Simulation summary

compound	space group	system	theory	result	experiment
Zn2PBr	No. 122	-	HSE06	calculated minimum direct band gap 2.885 eV	-
RbScSe2	No. 164	-	GW (G₀W₀@HSE06)	calculated minimum direct band gap 3.403 eV	-
SnSi5C6	No. 156	(0001) in-plane biaxial strain of -2.4%	HSE06	calculated minimum direct band gap 3.145 eV	-
InGa5BN7	No. 160	-	HSE06	calculated minimum direct band gap 1.858 eV; reciprocal of the direction-averaged inverse hole effective mass 0.660 m_e	-
AgZn3InS5	P1	at 1 GPa	PBEsol+D3(BJ)	calculated minimum direct band gap 1.185 eV	-
K3AuO2	No. 72	constrained to the K3AgO2 lattice	HSE06	calculated minimum direct band gap 3.357 eV	-
InAlO3	R-3	-	DD-RSH-CAM	calculated minimum direct band gap 6.024 eV	-
Ga5P4Sb	Imm2	-0.5% biaxial strain in the (100) plane	DD-r2SCANH	calculated minimum direct band gap 1.535 eV	-
AgCu2PS4	No. 31	+0.8% [010] uniaxial strain	evGW@r2SCAN	calculated minimum direct band gap 2.287 eV	-
LaLu3O6	R3	-	PBEsol	calculated minimum direct band gap 3.987 eV	-
K4CdP2	No. 166	-	HSE06	calculated minimum direct band gap 1.588 eV	-
CdZn3Se4	No. 38	-	HSE06	calculated minimum direct band gap 2.141 eV	CdZn3Se4 (alloy, F-43m): band gap = 2.46 eV (film, 15 K, photoluminescence)
SrInClBr2	No. 11	under biaxial strain of +2.4% in the (001) plane, other dimensions fixed	LDA	calculated minimum direct band gap 2.932 eV	-
Be3ZnS3Se	No. 160	-	SOGGA11-X	calculated minimum direct band gap 5.852 eV	-
Al4P2AsSb	No. 25	0.5 GPa	mTASK	calculated minimum direct band gap 1.763 eV	-
Mg2Cd5STe6	No. 160	(0001) in-plane biaxial strain of +1.2%	MS-PBEl	calculated minimum direct band gap 0.782 eV	-
Cd3Hg2S5	No. 160	-	HSE06	calculated minimum direct band gap 1.117 eV	-
WN2	No. 187	under biaxial strain of +2.4% in the (10-10) plane, other dimensions fixed	HSE06	calculated minimum direct band gap 1.730 eV	-
Cs2MgPbSe4	No. 121	-	r²SCAN	calculated minimum direct band gap 1.517 eV	-
KAl2BiO6	No. 146	8 GPa	evGW0@r2SCAN	calculated minimum direct band gap 2.053 eV	-
Ba5Sb2OTe	No. 123	-	r2SCAN+rVV10	calculated minimum direct band gap 0.819 eV	-
SrGeSb2O8	No. 12	-	CAM-B3LYP	calculated minimum direct band gap 6.817 eV; modulus of rigidity (Hill average) 36.89 GPa; E_VRH 90.18 GPa; polycrystalline Poisson's ratio ν (Hill average) 0.222; vL (polycrystal) 4.532 km/s; aggregate shear-wave velocity VS 2.708 km/s	-
ZnCdGa4O8	No. 12	-	PBEsol	calculated minimum direct band gap 0.887 eV	-
RbAuH2I4	No. 23	constrained to the RbAgH2I4 lattice	HISS	calculated minimum direct band gap 3.666 eV	-